PET-OMAD-S (machine-learned potential) run on W₆PtAl intermetallic (space group Pm3̄, no. 200), (001)-plane biaxial strain: +0.5% finished: mean atomic volume = 15.5 Å³/atom
MACE-MPA-0 (machine-learned potential) run on lithium niobium oxide (LiNbO₂) (space group P6₃/mmc, no. 194), (0001)-plane biaxial strain: +3% finished: E(ε) − E(0) = 25.42 meV per atom, direction-averaged in-plane stress σip (positive for tension) = 12.92 GPa
MEAM (force field) run on Ni₂Cu₃ intermetallic (space group I4/mmm, no. 139), uniaxial strain ε = +1% along [110] finished: mean atomic volume = 11.5 Å³/atom
SevenNet-0 (machine-learned potential) run on HfTaO4 (space group P-4m2) finished: elastic tensor component C44 = 28.36 GPa, Voigt-Reuss-Hill Poisson ratio ν_VRH = 0.362, longitudinal wave velocity of the polycrystalline aggregate = 4.850 km s⁻¹, shear sound speed (polycrystalline) = 2.258 km s⁻¹, elastic-constant Debye temperature TD = 339.8 K
GFN1-xTB (tight binding) run on In₃P₂As (space group C222, no. 21), uniaxial strain ε = +1% along [010] finished: mean atomic volume = 27.1 Å³/atom
MACE-MPA-0 (machine-learned potential) run on GaBPSb (space group Pmm2, no. 25) (remark: doubtful: the cell is unstable against strain in DFT) finished: K0 = 78 GPa
r2SCAN run on TaAg intermetallic (space group P4/nmm, no. 129), using the ZrAg cell parameters finished: wavenumber of the lowest-lying optical phonon at the Brillouin zone centre (negative if imaginary) = 85.44 cm^-1
PBE run on GeZr2TiO8 (space group P-4m2) finished: harmonic mean of the directional hole effective masses = 1.240 m0
LDA run on scandium indium aluminum nitride (Sc₂In₂AlN₅) (space group R3m, no. 160) finished: theoretical Eg^dir = 1.456 eV
PBE run on molybdenum rhenium sulfide (MoReS₆) (space group P4/m, no. 83) (remark: doubtful: it includes the strain energy of another functional's geometry) finished: enthalpy of formation = -0.16 eV atom⁻¹
PBE run on magnesium titanium cobalt carbide (MgTiCo₆C₂) (space group P4/mmm, no. 123), +2% [100] uniaxial strain, lateral dimensions fixed (remark: doubtful: the average over energy may be far from the value at the Fermi level itself, and can even change the other way) finished: density of electronic states g(E) within roughly 0.2 eV on either side of the Fermi level = 0.461 states/eV per atom
PBEsol run on Ni₂GeSi (space group Pmn2₁, no. 31) finished: longest Si–neighbour distance in the first coordination sphere = 2.411 angstrom
PBE+D3 run on bismuth arsenide (Bi₃As₅) (space group R3m, no. 160), 3 GPa (remark: doubtful) finished: density of electronic states g(E) within roughly 0.2 eV on either side of the Fermi level = 0.073 states/eV per atom
r2SCAN run on Ta2W2GeSi7 (space group Imm2) finished: unit cell dimension a = 4.606 angstrom, lattice constant b = 4.607 angstrom, length of lattice vector c = 16.00 angstrom, mass density = 9.770 g/cm3, mean distance to the closest neighbouring atom = 2.644 angstrom
PBE run on GeSiC₂ (space group R3m, no. 160), (112̄0)-plane biaxial strain: -0.5% finished: theoretical Eg^dir = 2.699 eV
PBE run on ScAg₂ intermetallic (space group I4/mmm, no. 139), uniaxial strain ε = +0.5% along [110] (remark: without LO-TO splitting) finished: maximum zone-center phonon frequency (no LO-TO splitting) = 203 cm^-1
r2SCAN run on NiCo₃ intermetallic (space group Pm3̄m, no. 221) finished: elastic-constant Debye temperature TD = 476.6 K
MACE-MPA-0 (machine-learned potential) run on LaBN₂ (space group P1̄, no. 2), (010)-plane biaxial strain: -1.5% finished: E(ε) − E(0) = 4.292 meV per atom, direction-averaged in-plane stress σip (positive for tension) = -3.589 GPa
r2SCAN run on HfMoN2 (space group P-3m1) finished: mean atomic volume = 10.9 Å³/atom
MACE-MPA-0 (machine-learned potential) run on strontium scandium tantalum oxide (Sr₂ScTaO₆) (space group C2/c, no. 15), (001)-plane biaxial strain: +1.5% finished: wavenumber of the lowest-lying optical phonon at the Brillouin zone centre (negative if imaginary) = -59.49 cm^-1
PW91 run on InAlO3 (space group R-3c) finished: mean atomic volume = 10.3 Å³/atom
r2SCAN run on zinc vanadium oxide (ZnV₂O₄) (space group I4₁/a, no. 88) finished: maximum atom-resolved spin moment = 1.850 μ_B; vs experimental value: ZnV2O4 (Fd-3m): ordered moment 0.8 μB (for V)
PBE run on manganese cobalt tin oxide (MnCoSn₂O₆) (space group R3, no. 146), ε_biax = +3% in the (0001) plane, all other strains zero (remark: not the ground state) finished: maximum atom-resolved spin moment = 4.425 μ_B, direction-averaged in-plane stress σip (positive for tension) = 10.65 GPa
PBE run on MgZnO2 (space group Cm), -1.5% uniaxial strain along [100] finished: harmonic mean of the directional hole effective masses = 0.862 m0, E(ε) − E(0) = 1.141 meV per atom, axial stress under uniaxial loading (tensile positive) = -1.758 GPa
LDA run on Re₂S₃Te (space group P3m1, no. 156) finished: density of electronic states g(E) within roughly 0.2 eV on either side of the Fermi level = 0.805 states/eV per atom, maximum atom-resolved spin moment = 0.000 μ_B
r2SCAN run on ScGaO3 (space group P63/mmc) finished: theoretical electronic band gap = 3.47 eV
SevenNet-0 (machine-learned potential) run on double perovskite Ba2NiMoO6 (space group Fm-3m) (remark: not the ground state) finished: mean atomic volume = 13.7 Å³/atom; vs experimental value: volume 13.03 Å³/atom (diffraction)
AM05 run on magnesium titanium oxide (MgTiO₃) (space group P4mm, no. 99) (remark: doubtful) finished: harmonic mean of the directional hole effective masses = 1.384 m0
PBEsol run on EuGeN₂ (space group P3m1, no. 156), uniaxial strain ε = +2.4% along [11̄00] finished: mean ε_trans = -0.860 %
r2SCAN+rVV10 run on Fe3AlO6 (space group R3) finished: magnetization M = 0.50 Bohr magnetons per atom
PBEsol run on cobalt nickel silicide (Co₃NiSi₈) (space group Pmmm, no. 47) finished: unit cell dimension a = 3.761 angstrom, lattice constant b = 5.324 angstrom, length of lattice vector c = 7.530 angstrom, mass density = 5.068 g/cm3, mean distance to the closest neighbouring atom = 2.293 angstrom, minimum distance from Ni to its nearest neighbors = 2.313 angstrom
PBEsol run on TiMo₃ intermetallic (space group Cmmm, no. 65) finished: shear sound speed (polycrystalline) = 3.213 km s⁻¹, elastic-constant Debye temperature TD = 431.0 K